Computed values

formula  space group  case  expt.  functional  average volume per atom [A^3/atom]
V5Ge3  P63/mcm, hexagonal  +1.5% biaxial strain in the (0001) plane  unstrained V5Ge3 (P63/mcm): volume = 14.23 Å³/atom (diffraction)  CHGNet 0.3.0 (machine-learned potential)  14.3
LaGa2Si2  P-3m1, trigonal  -  -  MS2  21.2
CdBi2O4  C2/m, monoclinic  -  CdBi2O4 (I41/amd): volume = 17.49 Å³/atom (293 K, diffraction)  DFT (r2SCAN)  15.9
Au3Cu3Sn2  Pmmm  -  -  DFT (r2SCAN)  16.6
Cu4Ag2Al9  C2/m  +0.75% uniaxial strain along [010]  -  DFT (PBEsol)  14.8
Bi4O3Te3  R3m, rhombohedral  -  -  r²SCAN+D3(BJ)  24.2
PtCu5Al  R3m  -  -  hybrid DFT (HSE06)  13.1
Ba3SiO  Imma  -  -  MACE-MPA-0+D3(BJ) (machine-learned potential)  30.2